Computed values

r2SCAN predicts that AlIn2YN4 (Cmmm) (remark: without LO-TO splitting) has a top zone-centre optical mode of 618 cm-1.
SevenNet-l3i5 (machine-learned potential) predicts that Zr8CN (Fm-3m) (remark: without LO-TO splitting) has a top zone-centre optical mode of 473 cm-1.
HSE06+D3 gives Ga3InTe3S (P3m1) (under biaxial strain of -1% in the (0001) plane) (remark: without LO-TO splitting) a top zone-centre optical mode of 294 cm-1.
PBEsol gives GaSc5N6 (P2/m) (remark: without LO-TO splitting) a top zone-centre optical mode of 659 cm-1.
MACE-MPA-0 (machine-learned potential) predicts that PtLi2Cu4 (I4/mmm) (remark: without LO-TO splitting) has a top zone-centre optical mode of 466 cm-1.
r2SCAN gives NbAlO4 (I-4m2) (input structure in space group I-4m2) (remark: without LO-TO splitting) a top zone-centre optical mode of 707 cm-1.
PET-OMAD-S (machine-learned potential) gives AlZnTi6 (Pm-3) (remark: without LO-TO splitting) a top zone-centre optical mode of 302 cm-1.
Experiment gives AlCuS2 (I-42d) at ambient pressure a highest zone-centre phonon of 446 cm⁻¹ (single crystal, 300 K, Raman scattering). PBEsol gives chalcopyrite AlCuS2 (under 2 GPa pressure) (remark: without LO-TO splitting) a top zone-centre optical mode of 449 cm-1.
vdW-DF2 predicts that PbAl2Br6 (R3) (remark: without LO-TO splitting) has a top zone-centre optical mode of 453 cm-1.
N12 predicts that NH4At (Imm2) (under biaxial strain of +1% in the (001) plane) (remark: without LO-TO splitting) has a top zone-centre optical mode of 3390 cm-1.
rev-vdW-DF2 gives alpha-oxygen (O) (under 3 GPa pressure) (remark: without LO-TO splitting) a top zone-centre optical mode of 1561 cm-1.
MACE-MPA-0 (machine-learned potential) predicts that GaSrN (P4/nmm) (-2% [100] uniaxial strain) (remark: without LO-TO splitting) has a top zone-centre optical mode of 612 cm-1.